Computed values

DFT (PBEsol) predicts that olivine LiMnPO4 (under uniaxial strain of -3% in the [001] direction) (remark: not the ground state) has a hole mass (harmonic mean over directions) of 3.141 m_e, a largest spin moment on one atom of 4.499 μB, an energy relative to the unstrained cell of 4.771 meV/atom and a uniaxial stress, positive in tension of -4.522 GPa. Experiment gives unstrained LiMnPO4 (olivine, Pnma) an ordered moment of 5.2 μB (for Mn, neutron diffraction). GFN1-xTB (tight binding) predicts that a sheet of Mo2SeS3 (+2.4% uniaxial strain along a shortest lattice vector, other dimensions held) has a hole mass (harmonic mean over directions) of 1.204 m_e, an energy relative to the unstrained cell of 4.434 meV/atom and a uniaxial stress, positive in tension of 1.828 N/m. DFT-LDA gives smithsonite (ZnCO3) (R-3c) a hole mass (harmonic mean over directions) of 1.585 m_e. r2SCAN+rVV10 gives Al5InGa2Sb2As6 (Pm) (-2% uniaxial strain along [010]) a hole mass (harmonic mean over directions) of 0.287 m_e. optB88-vdW gives Ca2In2O5 (Ima2) (remark: doubtful) a hole mass (harmonic mean over directions) of 0.903 m_e. revPBE predicts that cubic CsPbBr3 (Pm-3m) has a hole mass (harmonic mean over directions) of 0.186 m_e. In experiments on CsPbBr3 (Pnma), the hole mass is 0.26 m_e (angle-resolved photoelectron spectroscopy). non-SCC DFTB+LJ (tight binding) predicts that rhombohedral MoS2 (under uniaxial strain of +1.6% in the [11-20] direction) has a hole mass (harmonic mean over directions) of 0.622 m_e. Experimentally, unstrained MoS2 (2H, P63/mmc) has a hole mass of 0.8 m_e (in the basal plane, 20 K, ARPES). r2SCAN meta-GGA gives HfWO5 (Pmn2_1) (-1% (100) biaxial strain) (remark: doubtful) a hole mass (harmonic mean over directions) of 1.829 m_e.